[r²SCAN+D3(BJ)] antimony pentachloride (P21/c), P = 2 GPa: volume = 24.4 Å³ per atom [measured: SbCl5 (P21/c) at ambient pressure: volume = 27.27 Å³/atom (diffraction)]
[DD-r²SCANH] Li4K2SbAs (Pmm2), (001) biaxial strain, ε = +2.25%: computed band gap = 1.82 eV
[r2SCAN meta-GGA] AlGa5N4P2 (R3): hole mass (harmonic mean over directions) = 0.487 m_e
[DFT (PBEsol)] AlAu2BO4 (I-4), same cell size and shape as Ag2AlBO4: density of states within about 0.2 eV of the Fermi level = 0.445 states/eV per atom
[MACE-MPA-0 (machine-learned potential)] SnIn2Au2Sb (R3m): shear modulus (Hill average) = 11.38 GPa, Young's modulus (Hill average) = 32.10 GPa, elastic constant C11 = 70.91 GPa, elastic constant C12 = 48.54 GPa, elastic constant C13 = 54.66 GPa, elastic constant C33 = 78.96 GPa
[DFT (PBEsol)] SnCrSrBaO6 (F-43m), (001) biaxial strain, ε = +3%: net magnetic moment = 0.20 μB per atom
[LDA+SOC] Pt3Co (Cmmm): net magnetic moment = 0.66 μB per atom [measured: Co0.25Pt0.75 (Pm-3m): saturation moment per atom = 0.7 μB]
[r²SCAN+rVV10] ZrNi2Sb (P63/mmc): density of states within about 0.2 eV of the Fermi level = 0.709 states/eV per atom
[LAK] SrPdPt2O6 (Cmmm): volume = 12.8 Å³ per atom
[MACE-MPA-0+D3(BJ) (machine-learned potential)] wolframite-type gallium tantalate, (001) biaxial strain, ε = +3%: energy relative to the unstrained cell = 18.53 meV/atom, mean in-plane stress, positive in tension = 8.490 GPa
[MACE-MPA-0 (machine-learned potential)] Al4Ni3Pt (Im-3m): bulk modulus = 175 GPa
[MACE-MPA-0 (machine-learned potential)] Mn2Pt3Fe2 (C2/m) (remark: not the ground state; without LO-TO splitting): highest zone-center phonon frequency = 222 cm⁻¹
[PET-MAD-S 1.6 (machine-learned potential)] Zn5BeSe2Te4 (P3m1): elastic constant C44 = 23.72 GPa, Poisson's ratio (Hill average) = 0.274, longitudinal speed of sound in a polycrystal = 4.047 km/s, transverse speed of sound in a polycrystal = 2.256 km/s, elastic Debye temperature = 253.7 K
[GW (G₀W₀@PBE)] mercury(II) chloride (Pnma): computed band gap = 5.11 eV [measured: optical gap = 4.45 eV (300 K, optical absorption edge)]
[vdW-DF-cx] Pt2Ti5Ta (P-4m2): density of states within about 0.2 eV of the Fermi level = 0.983 states/eV per atom
[HSE06 hybrid DFT] FeWO4Cl (Pmmn), spins parallel: computed band gap = 3.15 eV
[SevenNet-l3i5 (machine-learned potential)] ZrNi3Ge2Si2 (Pm) (remark: without LO-TO splitting): highest zone-center phonon frequency = 458 cm⁻¹
[vdW-DF-cx] MnP-type iridium monosilicide: density of states within about 0.4 eV of the Fermi level = 0.428 states/eV per atom
[AM05] Al2Cu2AgIr3 (Pmmm): density of states within about 0.2 eV of the Fermi level = 0.436 states/eV per atom
[DFT (PBEsol)] GaAuCu2Se4 (I-42m): volume = 22.0 Å³ per atom
[DFT (PBEsol)] NbLi3O8 (I-42m): bulk modulus = 54 GPa
[HSE06 hybrid DFT] K2TeI2Br2 (Amm2): density = 3.466 g/cm³, mean distance to the nearest neighbour = 3.050 Å, lattice constant a = 9.002 Å, lattice constant b = 11.54 Å, lattice constant c = 11.43 Å
[N12] CoIrSc2 (P4/mmm): density of states within about 0.2 eV of the Fermi level = 0.388 states/eV per atom, mean Fermi velocity = 4.739 10⁵ m/s, spin polarisation near the Fermi level = 36.86 %, largest spin moment on one atom = 0.400 μB, orbital moment of the most magnetic element = 0.012 μB
[GLLB-SC] reidite (ZrSiO4) (I41/a), at 12 GPa: computed band gap = 7.69 eV [measured: ZrSiO4 (amorphous) at ambient pressure: band gap = 6.0 eV]